At the HSE06+D3 level, C2H3P in Cmc21 (at 3 GPa) (remark: doubtful: two programs disagree under rVV10) shows a lattice constant c of 8.906 Å.
At the DFT (r2SCAN) level, Li2HgSnS2Te2 in Fmm2, no. 42 (remark: doubtful: two programs disagree under PBEsol) shows a lattice constant c of 11.94 Å.
At the DFT-PBEsol level, YFe2Ge2 in I4/mmm (remark: doubtful) shows a lattice constant c of 9.918 Å. When it is measured, a = 3.966, c = 10.43 Å (polycrystal, powder X-ray diffraction).
According to r²SCAN+D3(BJ), C2H9N11O8 in C2/c, no. 15 (at 1.5 GPa) (remark: doubtful: two programs disagree under rVV10) has a lattice constant c of 12.22 Å. Experiment gives C2H9N11O8 (C2/c) a = 11.892, b = 8.131, c = 13.038 Å (295 K, X-ray diffraction, on the paper's own axes).
At the DFT (r2SCAN) level, Mg2ZrTiO6 in R3 (+3% biaxial strain in the (11-20) plane) shows a lattice constant c of 14.41 Å, a density of 4.199 g/cm³, a mean distance to the nearest neighbour of 1.971 Å, a shortest distance from Ti to its first shell of neighbours of 1.884 Å, a longest distance from Ti to its first shell of neighbours of 2.183 Å and a strain normal to the (11-20) plane of -2.225 %.
At the r²SCAN+D3(BJ) level, MgAl2PbO6 in P-3m1, no. 164 (remark: doubtful: two programs disagree under rev-vdW-DF2) shows a lattice constant c of 13.20 Å.
According to DFT-PBEsol, AgAu in R-3m, no. 166 (remark: doubtful) has a lattice constant c of 14.02 Å.
According to r²SCAN+rVV10, CuZnBi in Cmcm, no. 63 (remark: doubtful: two programs disagree under rev-vdW-DF2) has a lattice constant c of 3.888 Å.